First-principles data

Calculations on Lu2Ru2O7 (Fd-3m) (bands: r2scan, kelvin: 600) with r2SCAN+DMFT on the frontier bands at 600 K, paramagnetic yield a paramagnetic gap from DMFT on the frontier bands of 1.2 eV and a paramagnetic-state persistent on-site moment (one Cartesian component) from dynamical mean-field theory on the frontier bands of 2 μB.
Calculations on Li$_{2}$Cu$_{3}$Ge (R-3m, #166) with r2SCAN+rVV10 yield a net magnetization of 0.00 μ_B/atom.
Calculations on Ag$_{2}$CuPS$_{4}$ (I-4, #82) with HSE06 with spin-orbit coupling where it matters, at 300 K yield a hole density-of-states effective mass (HSE06) of 2.03 mₑ.
With DFT-r2SCAN, we obtain for the (001) surface of VFe2B4 (Immm) (remark: on (001), next to Fe) an E$_{FS}$(H$_{2}$O dissociation, adjacent fragments, r²SCAN) of -0.39 eV.
With r2SCAN+rVV10, we obtain for the (1 0 1) ThMo$_{2}$Ge$_{2}$C surface (P4/mmm, #123) a work function of 4.25 eV.
Calculations on the (10-10) Sc$_{3}$PdAl$_{3}$Si$_{2}$ surface (P-62m, #189) with r2SCAN+rVV10 yield a specific surface energy of 1.60 J m⁻².
Calculations on Ba$_{3}$Y$_{2}$O$_{6}$ (I4/mmm, #139) with the study of doping limits (r2SCAN, against HSE06's band edges) yield an n-type Fermi-level pinning position below the conduction band edge of 0.42 eV and a p-type pinning energy relative to the VBM of 0.80 eV.
Calculations on the (1 0 0) HfRu$_{3}$B surface (Pm-3m, #221) with DFT-r2SCAN yield a r2SCAN-calculated adsorption energy E$_{ads}$ for CO of -2.726 eV.
With DFT-r2SCAN, we obtain for BaNdInO$_{4}$ (P2$_{1}$/c, #14) a Wulff shape elongation of 1, a flatness of the equilibrium crystal habit of 1.04, a Wulff area ratio A$_{hkl}$/A$_{total}$ for the dominant form of 27 %, an area-weighted mean surface energy from the Wulff construction of 1.04 J m⁻², a 5 nm particle formation energy of -2.666 eV atom⁻¹ and a particle sphericity from the Wulff construction of 0.93.
Calculations on the (0 0 1) Ti$_{3}$Nb$_{2}$ surface (I4/mmm, #139) with r2SCAN+rVV10 yield a specific surface energy of 1.95 J m⁻².
With DFT-r2SCAN, we obtain for the (1 0 0) Cr$_{3}$GeN surface (P-42$_{1}$m, #113) a specific surface energy of 1.56 J m⁻².
With DFT-r2SCAN, we obtain for YSc$_{15}$Ge$_{32}$ (Cm, #8) a ρ of 5.74 g cm⁻³, a decomposition energy ΔE$_{d}$ (compound minus competing phases) of 26 meV per atom, an energy of cohesion of 4.51 eV atom⁻¹ and a density of states at the Fermi level of 0.40 per eV per atom.
Calculations on GdWO$_{4}$Br (P-1, #2) with r2SCAN+U yield a formation enthalpy of -2.66 eV atom⁻¹.
Calculations on the (100) surface of In3AlAs4 (P-43m) with DFT-r2SCAN (remark: on (100), C next to In, H to As) yield a kinetic barrier to dissociation of surface-bound CH$_{4}$ with the r2SCAN meta-GGA of 1.97 eV, a dissociative adsorption barrier of gas-phase CH$_{4}$ (r2SCAN) of 1.897 eV, an E$_{FS}$(CH$_{4}$ dissociation, adjacent fragments, r²SCAN) of 0.44 eV and a r2SCAN TS energy for CH$_{4}$ dissociation relative to the gas-phase molecule and clean surface of 1.90 eV.
With r2SCAN, with faces that a learned potential relaxed and DFT didn't, we obtain for K$_{2}$NaFeO$_{3}$ (P-1, #2) a 5 nm particle formation energy from slabs optimized with a machine learning potential rather than DFT of -1.559 eV atom⁻¹.
Calculations on the (10-11) surface of La4Pt3Te (P63/mmc) with r2SCAN+rVV10 yield a specific surface energy of 1.11 J m⁻².
Calculations on LiNi2Cu3 (R-3m) with r2SCAN+rVV10 (remark: the magnetic order is undecided) yield a maximum local moment m$_{max}$ of 0.34 μB, a magnetic polarization J of 0.00 T, an absolute DOS spin polarization at E$_{F}$ of 0.00 % and an energy change from FM to the most stable non-FM ordering of -2 meV per magnetic atom.
Calculations on a (1 1 -1) slab of Y$_{2}$O$_{2}$(O$_{2}$) (C2/m, #12) with the study of adsorption in HSE06+D4 (starting from r2SCAN's structures) yield an adsorption energy of fluorine from HSE06 with the D4 dispersion correction of 0.79 eV.
Calculations on the (10-10) ZnTi$_{4}$N$_{3}$ surface (P6$_{3}$/mmc, #194) with RPBE yield a RPBE-calculated hydrogen adsorption energy ΔE_H* of -0.84 eV, a RPBE-calculated nitrogen adsorption energy ΔE_N* of -1.63 eV and a ΔE_H* − ΔE_N* (RPBE) of 0.794 eV.
Calculations on W$_{5}$Mo (Cmmm, #65) with DFT-r2SCAN yield a formation enthalpy of 0.01 eV atom⁻¹.
In experiments on Bi4Te3 (R-3m), the volume is 34.22 Å³/atom (diffraction). With r2SCAN+rVV10, we obtain for pilsenite (Bi$_{4}$Te$_{3}$) (R-3m, #166) a volume per atom of 34.8 Å³ per atom.
With DFT-r2SCAN, we obtain for the (1 0 0) KBePO$_{4}$ surface (Pna2$_{1}$, #33) a specific surface energy of 0.57 J m⁻².
With DFT-HSE06, we obtain for Ruddlesden-Popper K$_{3}$Zn$_{2}$F$_{7}$ a calculated direct band gap of 7.98 eV.
With DFT-r2SCAN, we obtain for the (0 0 1) Mn$_{3}$Ru surface (Cmcm, #63) a work function of 4.47 eV.
With r2SCAN+U, we obtain for YFeW$_{2}$O$_{8}$ (P-1, #2) a volume per atom of 12.0 Å³ per atom.
When GaP (F-43m) is measured, the density is 4.138 g/cm³ (cubic, 300 K) and the cohesive energy is 3.56 eV per atom (bulk 3D crystal). With r2SCAN+rVV10, we obtain for cubic GaP a ρ of 4.16 g cm⁻³, a decomposition energy ΔE$_{d}$ (compound minus competing phases) of -433 meV per atom and an energy of cohesion of 3.80 eV atom⁻¹.
With DFT-r2SCAN, we obtain for the (1 0 -1) α-LaB$_{3}$O$_{6}$ surface an ionization potential (IP) of 6.53 eV.
With HSEsol, we obtain for Cu$_{8}$Be$_{15}$Ga$_{8}$BTe$_{32}$ (P-4, #81) a volume per atom of 24.3 Å³ per atom.
Calculations on the (310) surface of MgZn2O3 (Cmc21) with r2SCAN+rVV10 yield a specific surface energy of 1.40 J m⁻².
With DFT-r2SCAN, we obtain for the (10-14) surface of Ba3Mn2IrO9 (R-3m) a specific surface energy of 1.01 J m⁻².
With DFT-r2SCAN, we obtain for BiSc$_{3}$Te$_{2}$ (R-3m, #166) a surface energy γ of the lowest-energy face in its most stable termination of 0.52 J m⁻² and a WF of the most easily formed facet in its most stable termination of 3.88 eV.
Calculations on the (1 0 0) PtCrSbO$_{6}$ surface (P4$_{2}$nm, #102) with DFT-r2SCAN yield a specific surface energy of 1.60 J m⁻².